Q: What does DFT-LDA give for ordered Sn<sub>0.5</sub>Ge<sub>2.5</sub>Pb<sub>2</sub> (space group #44)?
A: The density of states within about 0.2 eV of the Fermi level is 0.148 states/eV per atom.

Task: estimate the DFT (PBE) result for ScAlGa<sub>2</sub>N<sub>4</sub> (space group #6).
Answer: shear modulus (Hill average) 78.02 GPa and Young's modulus (Hill average) 202.1 GPa

Task: estimate the GFN1-xTB (tight binding) result for SnPbSi2Ge4 (space group Fmm2) (-3% biaxial strain in the (001) plane).
Answer: volume 25.9 Å³ per atom

Task: estimate the DFT (PBEsol) result for alpha-lithium metaborate.
Answer: shortest distance from Li to its first shell of neighbours 1.934 Å and longest distance from Li to its first shell of neighbours 1.988 Å

Task: estimate the DFT (PBE) result for Sc<sub>3</sub>AlO<sub>6</sub> (space group #8) (-1.6% uniaxial strain along [010]).
Answer: electron effective mass 1.59 electron masses

Task: estimate the HSE06@PBE result for Li<sub>5</sub>PS<sub>4</sub>Cl<sub>2</sub> (space group #38) (-0.5% biaxial strain in the (001) plane).
Answer: calculated smallest direct gap 4.003 eV

Q: What does DFT (PBE) give for Pt<sub>2</sub>Au (space group #164)?
A: The density of states within about 0.2 eV of the Fermi level is 1.215 states/eV per atom and the mean Fermi velocity is 3.966 10⁵ m/s.

Task: estimate the rev-vdW-DF2 result for MgGeO<sub>2</sub> (space group #6).
Answer: mean distance from the Ge site to its 3 nearest neighbours 2.002 Å

Q: What does DFT (PBE) give for HgSiNP (space group P3m1)?
A: The elastic constant C44 is 31.45 GPa.

Task: estimate the r2SCAN meta-GGA result for Na<sub>2</sub>GeO<sub>3</sub> (sodium germanate) (space group #36) (at 10 GPa).
Answer: hole mass (harmonic mean over directions) 3.119 m_e

Measurements on unstrained ScNbO4 (monoclinic wolframite-type, P2/c) find a band gap of 4.8 eV (powder, UV-vis diffuse reflectance).
Q: What does AM05 give for ScNbO4 (space group P-4m2) (on the lattice of YNbO4)?
A: The calculated band gap is 1.91 eV.

Task: estimate the MACE-MPA-0+D3(BJ) (machine-learned potential) result for W<sub>3</sub>MoSe<sub>5</sub>Te<sub>3</sub> (space group #6) (+3.6% shear strain between [010] and [001]).
Answer: energy relative to the unstrained cell 1.429 meV/atom and shear stress 0.552 GPa

Task: estimate the DFT (PBEsol) result for ordered Ta<sub>0.5</sub>Nb<sub>0.5</sub>W (space group #6).
Answer: volume 16.5 Å³ per atom

Q: What does r2SCAN meta-GGA give for HgCr<sub>4</sub>O<sub>7</sub> (space group #15)?
A: The largest spin moment on one atom is 2.970 μB.

Task: estimate the PBE+D3(BJ) result for BiVAs2Cl2 (space group Pm).
Answer: volume 23.7 Å³ per atom

Q: What does PBE+U give for SrFe<sub>2</sub>Ge<sub>2</sub>O<sub>7</sub> (space group #63)?
A: The lattice constant a is 13.68 Å, the lattice constant b is 8.323 Å and the lattice constant c is 6.537 Å.

Task: estimate the MEAM (force field) result for NiPt (space group R-3m) (-1% biaxial strain in the (0001) plane).
Answer: energy relative to the unstrained cell 3.401 meV/atom and mean in-plane stress, positive in tension -4.245 GPa

Q: What does PBE+D3 give for ZnIn<sub>2</sub>Se<sub>4</sub> (zinc indium selenide) (space group #40) (remark: doubtful: it includes the strain energy of another functional's geometry)?
A: The energy relative to the I-4 order is 17.79 meV/atom.

Experimentally, NaNbO3 (Pbcm) has an optical gap of 3.5 eV (at an unstated temperature, by electron energy-loss spectroscopy, on a polycrystal).
Task: estimate the HSE06@PBE result for NaNbO<sub>3</sub> (sodium niobium oxide) (space group #161) (-0.75% uniaxial strain along [0001]).
Answer: calculated band gap 4.68 eV

Q: What does DFT (PBEsol) give for ScCo<sub>6</sub>InN<sub>2</sub> (space group #123) (-2% biaxial strain in the (001) plane)?
A: The density of states within about 0.2 eV of the Fermi level is 0.705 states/eV per atom, the spin polarisation near the Fermi level is -18.30 %, the largest spin moment on one atom is 0.837 μB, the energy relative to the unstrained cell is 11.89 meV/atom and the mean in-plane stress, positive in tension is -8.601 GPa.

Task: estimate the SevenNet-0 (machine-learned potential) result for AgPt3Au2 (space group C2) (+0.8% biaxial strain in the (001) plane).
Answer: energy relative to the unstrained cell 1.211 meV/atom and mean in-plane stress, positive in tension 1.413 GPa

Task: estimate the PBE+U result for Eu<sub>2</sub>CoSn<sub>2</sub>O<sub>7</sub> (space group #113).
Answer: magnetic moment 1.41 μB per atom

Q: What does PBE+D3(BJ) give for Nb<sub>3</sub>MoS<sub>8</sub> (space group #8) (+2.4% biaxial strain in the (100) plane)?
A: The longest distance from Nb to its first shell of neighbours is 2.503 Å and the strain normal to the (100) plane is -0.910 %.

Q: What does DFT (PBE) give for Al3As2Sb (space group I-4m2)?
A: The electron effective mass is 0.11 electron masses.

Q: What does SCAN give for LiAsO2 (space group P4mm)?
A: The electron effective mass is 0.40 electron masses.

Experimentally, SiC (P63mc) has a band gap of 3.27 eV (4H, 298 K).
Q: What does DFT (PBEsol) give for 4H-silicon carbide (space group #186)?
A: The calculated band gap is 2.11 eV.

Task: estimate the DFT (PBEsol) result for MoP<sub>2</sub> (molybdenum diphosphide) (space group #12) (+2% uniaxial strain along [010], other dimensions held).
Answer: density of states within about 0.2 eV of the Fermi level 0.256 states/eV per atom, energy relative to the unstrained cell 5.547 meV/atom and uniaxial stress, positive in tension 6.125 GPa

Task: estimate the DFT (PBEsol) result for NbZrO<sub>4</sub> (space group #115) (-1.2% biaxial strain in the (001) plane).
Answer: volume 10.5 Å³ per atom

Q: What does DFT (PBE) give for TiW (space group #221) (+1% biaxial strain in the (001) plane)?
A: The lowest optical phonon at the zone centre (negative if imaginary) is 233.3 cm⁻¹.

Q: What does DFT (PBEsol) give for In<sub>2</sub>AlAs<sub>2</sub>Sb (space group #44)?
A: The longest distance from Sb to its first shell of neighbours is 2.774 Å.

Task: estimate the r2SCAN meta-GGA result for TiTaW<sub>2</sub>N<sub>4</sub> (space group #156) (at 4.5 GPa).
Answer: density of states within about 0.2 eV of the Fermi level 0.477 states/eV per atom

Q: What does DFT (PBEsol) give for Ca2VN3 (space group C2/c) (at 2 GPa)?
A: The lowest optical phonon at the zone centre (negative if imaginary) is 78.63 cm⁻¹, the mean electronic relative permittivity is 7.123 and the long-wavelength refractive index (mean over directions) is 2.669.